{"formula": "Ga4B2As3Sb3", "sg": "P3m1", "case": "ε_biax = +1% in the (0001) plane", "xc": "r2SCAN", "remark": "without LO-TO splitting", "highest zone-center phonon frequency [cm⁻¹]": 631}
{"formula": "intermetallic CdCoNiPb", "sg": "F-43m", "xc": "SevenNet-0 (machine-learned potential)", "bulk modulus [GPa]": 110}
{"formula": "GeAsSe", "sg": "Pnna", "case": "-3% biaxial strain in the (001) plane", "xc": "rVV10", "computed band gap [eV]": 1.3}
{"formula": "intermetallic PtNi2Zn", "sg": "I-4m2", "xc": "PBEsol", "volume [Å³ per atom]": 12}
{"formula": "scheelite scandium vanadate", "experiment": "ScVO4 (I41/amd): optical gap 3.49 eV (77 K, lowest band of the luminescence excitation spectrum)", "xc": "GW (G0W0 from r2SCAN)", "computed band gap [eV]": 4.1}
{"formula": "intermetallic BaSrCu2Ga2", "sg": "P-3m1", "case": "constrained to the BaSrPd2Ga2 lattice", "xc": "PBEsol", "resistivity from phonons at 300 K (in the basal plane) [μΩ cm]": 32.23, "resistivity from phonons at 300 K (along c) [μΩ cm]": 71.98, "electron-phonon coupling constant λ": 0.640, "electrons' mean free path at 300 K [nm]": 3.916}
{"formula": "Au2As", "sg": "Fm-3m", "xc": "LDA", "density of states within about 0.2 eV of the Fermi level [states/eV per atom]": 0.281, "mean Fermi velocity [10⁵ m/s]": 8.491}
{"formula": "ZrTe2", "sg": "R-3m", "case": "+1% biaxial strain in the (0001) plane, other dimensions held", "xc": "r2SCAN+D3(BJ)", "density of states within about 0.2 eV of the Fermi level [states/eV per atom]": 0.183, "mean Fermi velocity [10⁵ m/s]": 3.912, "energy relative to the unstrained cell [meV/atom]": 1.787, "mean in-plane stress, positive in tension [GPa]": 0.899}
{"formula": "intermetallic Nb5Mo3", "sg": "P4/mmm", "case": "at 4.5 gigapascals", "xc": "r2SCAN", "lowest optical phonon at the zone centre (negative if imaginary) [cm⁻¹]": 54.37}
{"formula": "L11 PtAg", "xc": "PBEsol", "volume [Å³ per atom]": 16}
{"formula": "BaLaSc2O6", "sg": "Fm-3m", "xc": "r2SCAN", "formation energy [eV per atom]": -3.3}
{"formula": "intermetallic Ti4Rh", "sg": "R-3m", "xc": "optB86b-vdW", "volume [Å³ per atom]": 16}
{"formula": "Cs2Li4BrCl5", "sg": "I-42m", "xc": "PBEsol", "mean electronic relative permittivity": 2.783, "long-wavelength refractive index (mean over directions)": 1.668, "birefringence (extraordinary less ordinary index)": -0.004}
{"formula": "post-perovskite MgGeO3", "sg": "Cmcm", "case": "-1% biaxial strain in the (010) plane", "experiment": "unstrained MgGeO3 (Pbca): optical gap 5.68 eV (polycrystal, 295 K, diffuse reflectance)", "xc": "DD-RSH-CAM", "computed band gap [eV]": 6.7}
{"formula": "LaAl2Si2 (lanthanum aluminum silicide)", "sg": "P-3m1", "case": "+3% biaxial strain in (0001), no Poisson relaxation", "xc": "PBEsol", "lowest optical phonon at the zone centre (negative if imaginary) [cm⁻¹]": 123.9}
{"formula": "Ba6SnPb2Ge3 (barium tin lead germanide)", "sg": "C2", "xc": "PET-OMat-S (machine-learned potential)", "shear modulus (Hill average) [GPa]": 14.48, "Young's modulus (Hill average) [GPa]": 36.74, "highest zone-centre vibration of the computed cell [cm⁻¹]": 146.6, "energy of mixing from Ba2SnGe and Ba2PbGe in the Amm2 structure [meV/atom]": 0.226, "Poisson's ratio (Hill average)": 0.268, "longitudinal speed of sound in a polycrystal [km/s]": 2.836}
{"formula": "intermetallic CaSn2", "sg": "P-3m1", "case": "uniaxial strain ∥ [11-20]: +4.5%", "xc": "optPBE-vdW", "remark": "without LO-TO splitting", "highest zone-center phonon frequency [cm⁻¹]": 152}
{"formula": "intermetallic ZrTi2Cu", "sg": "P4/mmm", "xc": "r2SCAN+rVV10", "density of states within about 0.2 eV of the Fermi level [states/eV per atom]": 0.935, "mean Fermi velocity [10⁵ m/s]": 2.158, "Drude plasma energy (mean over directions) [eV]": 2.834, "Drude plasma energy (in the basal plane) [eV]": 3.208, "Drude plasma energy (along c) [eV]": 1.872, "resistivity times mean free path, ρλ (mean over directions) [10⁻¹⁶ Ω m²]": 17.84}
{"formula": "KSrAs (potassium strontium arsenide)", "sg": "F-43m", "xc": "RPA@r2SCAN", "formation energy [eV per atom]": -0.9}
{"formula": "intermetallic SrCaHg2Sn2", "sg": "P3m1", "xc": "r2SCAN", "formation energy [eV per atom]": -0.6}
{"formula": "BaCaSiBi", "sg": "Pmmm", "xc": "PBEsol+D3(BJ)", "density of states within about 0.2 eV of the Fermi level [states/eV per atom]": 0.538, "mean Fermi velocity [10⁵ m/s]": 6.903}
{"formula": "BeZnS2 (beryllium zinc sulfide)", "sg": "P3m1", "case": "uniaxial strain ∥ [1-100]: -1%", "xc": "LDA", "computed band gap [eV]": 2.9}
{"formula": "ScIn3AlN5", "sg": "R3m", "case": "+3% uniaxial strain along [1-100]", "xc": "r2SCAN", "volume [Å³ per atom]": 14}
{"formula": "intermetallic HfTaWMo", "sg": "Pmmm", "xc": "r2SCAN", "density of states within about 0.2 eV of the Fermi level [states/eV per atom]": 1.177, "mean Fermi velocity [10⁵ m/s]": 5.233, "Drude plasma energy (mean over directions) [eV]": 8.102, "resistivity times mean free path, ρλ (mean over directions) [10⁻¹⁶ Ω m²]": 4.862}
{"formula": "intermetallic Zr2Co2Ag", "sg": "Immm", "case": "ε_biax = +1.5% in the (001) plane", "xc": "r2SCAN", "remark": "without LO-TO splitting", "highest zone-center phonon frequency [cm⁻¹]": 296}
{"formula": "In2S2Se", "sg": "I4_1md", "xc": "PET-OMat-S (machine-learned potential)", "shear modulus (Hill average) [GPa]": 3.83, "Young's modulus (Hill average) [GPa]": 10.70, "elastic constant C11 [GPa]": 29.01, "elastic constant C12 [GPa]": 16.29, "elastic constant C13 [GPa]": 9.18, "elastic constant C33 [GPa]": 30.38}
{"formula": "RbInI2 (rubidium indium iodide)", "sg": "C2/c", "xc": "LDA", "remark": "doubtful", "formation energy [eV per atom]": -1.2}
{"formula": "ZnLa2VO6", "sg": "R-3", "xc": "HSE06", "formation energy [eV per atom]": -2.9}
{"formula": "Ti2SnO6 (titanium tin oxide)", "sg": "P-31m", "xc": "revTPSS", "formation energy [eV per atom]": -2.6}
{"formula": "fcc gold", "experiment": "volume 16.96 Å³/atom (diffraction)", "xc": "SCAN", "volume [Å³ per atom]": 17}
{"formula": "Cs2SbO3F", "sg": "I4mm", "xc": "PBEsol+D3", "bulk modulus [GPa]": 58}
{"formula": "La2ZnHgHf2As6", "sg": "Pm", "xc": "LDA", "computed band gap [eV]": 0.0}